Simulation summary

compound; symmetry; case; theory; remark; result; observed
orthorhombic ordered In0.75Ga0.25As; Amm2, #38; -; DFT-HSE06; -; calculated VBM–CBM gap 0.57 eV; In0.75Ga0.25As (alloy, F-43m): band gap 0.57 eV (13 K, photoluminescence)
hexagonal BI3; P63/m, #176; at 4 GPa; rVV10; -; volume per atom 30.4 A^3/atom; BI3 (P63/m) at ambient pressure: volume 38.96 Å³/atom (diffraction)
Ti4MoCu3; P4mm; -; rMS-RPBEl; -; volume per atom 14.7 A^3/atom; -
monoclinic Pb3Hg2Se3Te2; Cm, #8; -; DFT-HSE06; doubtful: it relaxed to a cell whose proportions differ from the given one's by over 8%; volume per atom 31.1 A^3/atom; -
MgSbSe2I; C2/m; -1.6% uniaxial strain along [100]; DFT-r2SCAN; -; "softest optical mode frequency at q = 0 (negative if unstable) 36.66 cm^-1; ⟨ε∞⟩ 7.871; directionally averaged long-wavelength refractive index 2.806"; -
tetragonal RbCdAs; P4/nmm, #129; -; TPSSh; -; calculated VBM–CBM gap 0.85 eV; -
orthorhombic SnPbSi; Imm2, #44; -; DFT-PBEsol; -; enthalpy of formation 0.29 eV per atom; -
rhombohedral ordered Cd0.6Zn0.4Se0.4Te0.6; R3m, #160; -1.5% biaxial strain in the (0001) plane; DFT-HSE06; -; (0001) out-of-plane strain 1.082 %; -
tetragonal LaRu2Ga2C; P4/mmm, #123; -; DFT-HSE06; -; calculated VBM–CBM gap 0.00 eV; -
tetragonal SrAg2S2; I41/amd, #141; -; DFT-PBEsol; -; "C13 32.16 GPa; C33 125.2 GPa; C44 11.82 GPa; polycrystalline Poisson's ratio ν (Hill average) 0.327; aggregate compressional wave velocity VP 3.557 km/s; polycrystalline transverse sound velocity 1.804 km/s"; -
rhombohedral ZnLa2VO6; R-3, #148; -; M06-SX; -; calculated VBM–CBM gap 3.46 eV; -
orthorhombic Zr3Co; Cmcm, #63; +2.25% shear strain between [010] and [001]; PET-OMAD-S (machine-learned potential); -; softest optical mode frequency at q = 0 (negative if unstable) 77.62 cm^-1; -